Formula	Space group	System	Functional	Remark	ω_max(Γ) [1/cm]	experimental value
BGa2InP4	Pm	on the lattice of InGa2BAs4	DFT (PBEsol)	without LO-TO splitting	545	-
CuGeHgNaSSe3	P1	-	DFT (PBEsol)	without LO-TO splitting	349	-
CoMn2Ni	P4/mmm	on the lattice of CoPt2Ni	DFT (r2SCAN)	without LO-TO splitting	281	-
Hf2N2Se	Immm	-	DFT (r2SCAN)	without LO-TO splitting	677	-
AgAu2CuIn2	P-4m2	-	hybrid DFT (HSE06)	without LO-TO splitting	154	-
AlTa4W5	P4/mmm	+1% biaxial strain in the (001) plane	EAM (force field)	without LO-TO splitting	260	-
CMoNTa	Imm2	-	DFT (PBEsol)	without LO-TO splitting	688	-
ordered Au2SnSe1.5S0.5Te	P1	-	DFT (r2SCAN)	without LO-TO splitting	348	-
BiBr6Rh	C2	-	HSE06+D3(BJ)	without LO-TO splitting	255	-
ordered NaGa0.5Al0.5O2	I-4	-	hybrid DFT (HSE06)	without LO-TO splitting	780	-
Br3Cl3Na2Te	Cm	-	MACE-MPA-0 (machine-learned potential)	without LO-TO splitting	254	-
Co2GeMn	Fm-3m	at 7.5 GPa	HISS	doubtful: the run may have ended in a false, metastable or unconverged electronic or spin state; without LO-TO splitting	310	-
high-pressure clinoenstatite (MgSiO3)	C2/c	at 4 GPa	hybrid DFT (HSE06)	without LO-TO splitting	1097	MgSiO3 (R-3) at ambient pressure: highest zone-centre phonon = 802 cm⁻¹ (powder, 293 K, Raman spectroscopy)
AgAlTe2	I-42d	-	DFT (PBEsol)	without LO-TO splitting	312	-
AlInSrTe4	P4/nbm	-	PET-MAD-S 1.6 (machine-learned potential)	without LO-TO splitting	324	-
ordered W0.25Mo0.75S0.25Se1.75	P3m1	-	GFN1-xTB (tight binding)	doubtful: it relaxed to a cell whose proportions differ from the given one's by over 8%; without LO-TO splitting	362	-